{"formula": "monoclinic CdSbO₂Cl", "sg": "P2₁/m, #11", "xc": "r2SCAN+D4", "remark": "without LO-TO splitting", "highest optical phonon frequency at Γ [cm-1]": 620}
{"formula": "orthorhombic CsSnCl₃", "sg": "Pnma, #62", "xc": "r2SCAN+D3(BJ)", "m_e* [m_e]": 0.86}
{"formula": "hexagonal V₃N", "sg": "P6₃22, #182", "xc": "PBEsol+DMFT", "largest long-lived d-shell local moment in the paramagnetic state [μ_B]": 0.262, "maximum equal-time d-shell moment [μ_B]": 1.866, "quasiparticle mass enhancement 1/Z": 1.357}
{"formula": "tetragonal Sc₂Y", "sg": "I4/mmm, #139", "xc": "LDA", "electronic DOS in a window of about ±0.2 eV centered on the Fermi energy [states/eV per atom]": 1.603, "mean magnitude of the group velocity on the Fermi surface [10⁵ m/s]": 2.685}
{"formula": "tetragonal Sr₂Zn₂OSe₂F₂", "sg": "I4/mmm, #139", "xc": "PBEsol", "mean electronic dielectric constant ε_∞": 5.335, "static refractive index n(0) averaged over directions": 2.310, "Δn (n_e − n_o)": -0.267, "lowest ω_opt(Γ) (< 0 if imaginary) [cm-1]": -27.92}
{"formula": "rhombohedral MgZrN₂", "sg": "R-3m, #166", "case": "(0001) in-plane biaxial strain of -3%, no out-of-plane cell relaxation", "xc": "PBEsol0", "calculated direct gap E_g,dir [eV]": 3.536}
{"formula": "monoclinic Cd₂ZnO₃", "sg": "Cc, #9", "xc": "PBEsol", "calculated bandgap energy [eV]": 0.00}
{"formula": "rhombohedral Pb₂SbBr", "sg": "R-3m, #166", "xc": "PBEsol", "lowest ω_opt(Γ) (< 0 if imaginary) [cm-1]": 57.09}
{"formula": "rhombohedral ScBiSbInO₆", "sg": "R3, #146", "case": "under 6 GPa pressure", "xc": "DD-PBE0", "calculated bandgap energy [eV]": 4.02}
{"formula": "monoclinic C₂HgN₂S₂", "sg": "C2/m, #12", "case": "under 0.5 GPa pressure", "experiment": "C2HgN2S2 (C2/m) at ambient pressure: highest zone-centre phonon = 2112 cm⁻¹ (Raman spectroscopy)", "xc": "r2SCAN+D3(BJ)", "remark": "without LO-TO splitting", "highest optical phonon frequency at Γ [cm-1]": 2143}
{"formula": "tetragonal RuCu", "sg": "P4/mmm, #123", "xc": "rSCAN", "electronic DOS in a window of about ±0.2 eV centered on the Fermi energy [states/eV per atom]": 1.264, "mean magnitude of the group velocity on the Fermi surface [10⁵ m/s]": 4.003}
{"formula": "HfZr2", "sg": "P6/mmm", "xc": "LDA", "volume [Å3/atom]": 21.2}
{"formula": "trigonal Sr₃SSe₂", "sg": "P-3m1, #164", "case": "+1% strain along the [1-100] axis, no transverse cell relaxation", "xc": "HSE06", "remark": "without LO-TO splitting", "highest optical phonon frequency at Γ [cm-1]": 231}
{"formula": "cubic SrSc₂Se₄", "sg": "Fd-3m, #227", "xc": "HSE06", "calculated bandgap energy [eV]": 2.68}
{"formula": "monoclinic K₃MgCdBiO₆", "sg": "C2, #5", "xc": "HSEsol", "Debye temperature (elastic) [K]": 413.7}
{"formula": "c-BAs", "case": "-1% isotropic strain within the (110) plane", "xc": "LDA", "elastic strain energy [meV per atom]": 3.249, "average in-plane stress (σ_xx + σ_yy)/2 (tensile > 0) [GPa]": -3.882}
{"formula": "NiSnO2", "sg": "P63/mmc", "xc": "PBEsol", "remark": "not the ground state; doubtful", "E_f [eV per atom]": -0.80}
{"formula": "monoclinic CaMg₃O₂S₂", "sg": "C2, #5", "xc": "r2SCAN", "m_e* [m_e]": 0.31}
{"formula": "rhombohedral CoNiGe₄", "sg": "R-3m, #166", "case": "under 7.5 GPa pressure", "xc": "PBEsol", "lowest ω_opt(Γ) (< 0 if imaginary) [cm-1]": 79.41}
{"formula": "orthorhombic P₂OS₂", "sg": "Cmc2₁, #36", "xc": "LDA", "remark": "doubtful: it includes the strain energy of another functional's geometry", "E_f [eV per atom]": -0.57}
{"formula": "half-Heusler ZrRuSb", "xc": "LDA", "electronic DOS in a window of about ±0.4 eV centered on the Fermi energy [states/eV per atom]": 1.095}
{"formula": "Ca2YS3", "sg": "P-3m1", "case": "+1.5% uniaxial strain along [0001]", "xc": "mBEEF", "calculated bandgap energy [eV]": 0.00}
{"formula": "tetragonal BaAgSi₆", "sg": "P4/mmm, #123", "xc": "PET-OMat-S (machine-learned potential)", "compression modulus [GPa]": 68}
{"formula": "tetragonal ZnTi", "sg": "P4/nmm, #129", "xc": "PET-OMAD-S (machine-learned potential)", "E_f [eV per atom]": -0.18}
{"formula": "Ag2HgSiSe4", "sg": "Pmn21", "xc": "PBEsol", "volume [Å3/atom]": 25.0}
{"formula": "Rb2HOBr", "sg": "P21/m", "case": "+1% uniaxial strain along [001], other dimensions held", "xc": "r2SCAN", "average nearest-neighbour interatomic distance [Å]": 2.145, "shortest center-to-vertex distance in the Br coordination polyhedron [Å]": 3.188, "longest Br bond length in the first coordination shell [Å]": 3.934}
{"formula": "cubic NaAgLiRhH₆", "sg": "F-43m, #216", "xc": "vdW-DF3-opt1", "volume [Å3/atom]": 8.7}
{"formula": "orthorhombic ordered ScZn₂Al₀.₅Ga₁.₅", "sg": "C222, #21", "xc": "r2SCAN+SOC", "E_f [eV per atom]": -0.33}
{"formula": "orthorhombic LaYFe₂Ge₂Si₄", "sg": "Amm2, #38", "xc": "SevenNet-l3i5 (machine-learned potential)", "lowest ω_opt(Γ) (< 0 if imaginary) [cm-1]": 69.27}
{"formula": "TiPdNiIn", "sg": "F-43m", "xc": "HSE06", "compression modulus [GPa]": 159}
{"formula": "tetragonal MnAg₂", "sg": "P4/nmm, #129", "case": "lattice fixed to that of TiAg₂", "xc": "r2SCAN", "electronic DOS in a window of about ±0.2 eV centered on the Fermi energy [states/eV per atom]": 0.505, "spin polarisation near the Fermi level [%]": -47.59, "highest spin moment of any atom [μ_B]": 3.920}
{"formula": "RaNiBr6", "sg": "R-3m", "case": "on the lattice of RaPdBr6", "xc": "SOGGA", "calculated bandgap energy [eV]": 0.00}